First-principles data

LaPdBi (F-43m)
functional: BLYP
calculated band gap: 0.00 eV
lab value: band gap 0.05 eV (polycrystal, Arrhenius slope of high-temperature resistivity)

stannite Cu2CdSnSe4 (I-42m)
functional: r²SCAN0
calculated band gap: 1.58 eV
lab value: band gap 0.9 eV

spinel HgCr2S4, at the r²SCAN equilibrium geometry
functional: G0W0 from HSE06
calculated band gap: 1.44 eV
lab value: optical gap 1.4 eV (optical absorption edge)

α′-Ga2S3 (Cc)
functional: r²SCANh
calculated band gap: 3.00 eV
lab value: band gap 3.2 eV

CsSmCdSe3 (Cmcm), structure from r2SCAN with the rVV10 vdW correction
functional: DD-r²SCANH
remark: 4f levels left out
calculated band gap: 3.67 eV
lab value: band gap 2.45 eV (single crystal, (001) face)

LaVO4 (P2_1/c)
functional: HSEsol
calculated band gap: 5.29 eV
lab value: band gap 3.5 eV (monoclinic monazite, powder)

Li2SiO3 (Cmc2_1), at the r²SCAN equilibrium geometry
functional: evGW0
calculated band gap: 9.37 eV

B3 AlP, at the r²SCAN equilibrium geometry
functional: mTASK
calculated band gap: 2.84 eV
lab value: band gap 2.43 eV (zincblende, 300 K, indirect)

Ba3GeS5 (Pnma), on the r2SCAN+rVV10 structure
functional: HSE06 with spin-orbit coupling
calculated band gap: 3.16 eV
lab value: band gap 3.0 eV (orthorhombic, single crystal)

monoclinic Sr2CaWO6, at the r²SCAN equilibrium geometry
functional: DFT-HSE06
calculated band gap: 4.64 eV
lab value: band gap 3.51 eV (double perovskite, powder, optical gap quoted from earlier work)

Ca5(BO3)3F (Cm), at the r²SCAN equilibrium geometry
functional: QSGW with the vertex
calculated band gap: 8.62 eV

CsAg5Te3 (P4_2/mnm), structure from r2SCAN with the rVV10 vdW correction
functional: CAM-B3LYP
calculated band gap: 2.82 eV